Simulation summary

- ordered Mg0.5Zn0.5Si2O5 (Amm2, orthorhombic): GGA-PBEsol (remark: doubtful: it includes the strain energy of another functional's geometry) enthalpy of formation -2.53 eV atom⁻¹
- B2 W0.5Mo0.5: MS2 calculated bandgap 0.00 eV
- PtHfTe4 (P2/m, monoclinic): HSE calculated bandgap 0.00 eV
- ordered Sn0.5Si0.5O2 (C222_1, orthorhombic): r²SCAN Voigt–Reuss–Hill shear modulus 16.64 GPa, Young's modulus (Voigt–Reuss–Hill average) 33.56 GPa, highest zone-center phonon frequency of the computed cell 1064 cm⁻¹
- high quartz (SiO2), (0001) plane strained biaxially by -2.4%: r²SCAN cell parameter a 4.938 Å, unit-cell parameter c 5.695 Å, ρ_calc 2.489 g/cm3, nearest-neighbor distance averaged over all atoms 1.603 Å, shortest O–neighbor distance in the first coordination shell 1.603 Å, maximum first-shell O–neighbour separation r_max 1.603 Å [experiment: unstrained SiO2 (α-quartz (high-temperature form), P6222): density 2.52 g/cm³; unstrained SiO2 (β-quartz, P6222): a = 5.01, c = 5.47 Å]
- wurtzite MgO (P6_3mc, hexagonal): GGA-PBEsol Voigt–Reuss–Hill shear modulus 41.09 GPa, Young's modulus (Voigt–Reuss–Hill average) 110.0 GPa, C11 195.5 GPa, C12 104.5 GPa, C13 100.1 GPa [experiment: MgO (periclase, Fm-3m): shear modulus 129.4 GPa; MgO (phase not stated): Young's modulus 310 GPa (single crystal, 298 K, whisker, along whisker axis)]
- ordered Sn0.5Ge0.5O2 (Cmmm, orthorhombic), (001) plane strained biaxially by -1%: CHGNet 0.3.0 (machine-learned potential) lowest optical phonon frequency at Γ (imaginary shown as negative) 68.91 cm⁻¹
- ordered W0.75Mo0.25 (P2/m, monoclinic), -1.5% [100] uniaxial strain: SevenNet-l3i5 (machine-learned potential) volume per atom 16.1 Å³ per atom
- NiAs-type TiAs (P6_3/mmc, hexagonal), (0001) plane strained biaxially by +0.8%: PET-MAD-S 1.6 (machine-learned potential) E_strain 1.472 meV atom⁻¹, average of the two in-plane principal stresses (tension taken as positive) 1.676 GPa
- TiSSe, two-dimensional structure: GFN1-xTB (tight binding) calculated bandgap 0.00 eV
- Ni3CrNa4O8 (R-3m, rhombohedral): r²SCAN highest spin magnetic moment among all atomic sites 2.250 μB
- gamma-MgH2 (Pbcn, orthorhombic), (001) plane strained biaxially by +2%: vdW-DF-cx electron effective mass 0.39 m_e
- FeAl (Pm-3m): DFT-LDA total magnetic moment per atom 0.33 Bohr magnetons per atom
- ordered Ba0.5Sr0.5HfO3 (Fm-3m, cubic), (111) plane strained biaxially by -1%: PET-MAD-S 1.6 (machine-learned potential) E_strain 2.808 meV atom⁻¹, average of the two in-plane principal stresses (tension taken as positive) -3.193 GPa
- In3Ni (P4/mmm, tetragonal): MACE-MPA-0 (machine-learned potential) enthalpy of formation 0.00 eV atom⁻¹
- Pd5CoFe2 (P4/mmm, tetragonal), (100) plane strained biaxially by +1.5%: BLYP DOS within ~0.2 eV of E_F 0.689 states/eV per atom, spin polarization around the Fermi energy -59.31 %, highest spin magnetic moment among all atomic sites 3.173 μB
- GeO2 (P4_32_12, tetragonal): PBE+D3(BJ) volume per atom 14.6 Å³ per atom [experiment: GeO2 (P42/mnm): volume 9.26 Å³/atom (diffraction)]
- NiSi (Pmmn): RPBE electronic DOS g(E_F) 0.271 states/eV per atom, average electron speed at the Fermi level 5.845 10⁵ m/s
- B2 MnPt (Pm-3m): DFT-LDA total magnetic moment per atom 0.00 Bohr magnetons per atom
- Pb6ZnTe7 (R-3m): GFN1-xTB (tight binding) volume per atom 29.4 Å³ per atom
- Au2Cu2In3Sn (Pmm2), +1% biaxial strain in the (001) plane: GGA-PBE cell parameter a 3.754 Å, length of lattice vector b 4.256 Å, unit-cell parameter c 10.27 Å, ρ_calc 9.961 g/cm3, nearest-neighbor distance averaged over all atoms 2.738 Å, shortest Cu–neighbor distance in the first coordination shell 2.577 Å
- Hf3ZrO8 (P1), +0.75% shear strain between [010] and [001]: SevenNet-0 (machine-learned potential) E_strain 0.176 meV atom⁻¹, τ_shear 0.640 GPa
- ordered MgZr0.5Ti0.5O3 (P4/mmm, tetragonal): GGA-PBEsol calculated bandgap 1.12 eV
- MnFe3 (C2/m): r²SCAN DOS within ~0.2 eV of E_F 1.653 states/eV per atom, average electron speed at the Fermi level 2.835 10⁵ m/s
- Ta6O13 (C2/m, monoclinic): SevenNet-0 (machine-learned potential) enthalpy of formation -2.70 eV atom⁻¹
- BiAsSe2Te, two-dimensional structure, in-plane ε_xx = ε_yy = +2%: DFT-LDA (remark: doubtful) ionisation energy 6.21 eV
- cubic Heusler Mn3Ge (Fm-3m, cubic): revTPSS (remark: doubtful) total magnetic moment per atom 0.25 Bohr magnetons per atom [experiment: Mn3Ge (D0_22, I4/mmm): saturation moment per atom 0.23 μB (298 K, composition Mn3.4Ge)]
- Cs6CdZnBr10 (I-42m), +2% biaxial strain in the (001) plane: PET-OMAD-S (machine-learned potential) volume per atom 39.2 Å³ per atom
- Nb3AsP2 (Cm): GGA-PBEsol volume per atom 16.1 Å³ per atom
- ZrTa4C5 (R-3m), at 5 GPa: GGA-PBE cell parameter a 3.178 Å, unit-cell parameter c 38.97 Å, ρ_calc 12.79 g/cm3, nearest-neighbor distance averaged over all atoms 2.237 Å, shortest Ta–neighbor distance in the first coordination shell 2.227 Å, maximum first-shell Ta–neighbour separation r_max 2.242 Å
- Cu3Au-type InPt3, (111) plane strained biaxially by +1.6%: revPBE electronic DOS g(E_F) 0.788 states/eV per atom, average electron speed at the Fermi level 3.917 10⁵ m/s
- ordered InAl0.5Ga0.5O3 (R3, rhombohedral), (0001) plane strained biaxially by -1%: GGA-PBEsol E_strain 3.061 meV atom⁻¹, average of the two in-plane principal stresses (tension taken as positive) -4.374 GPa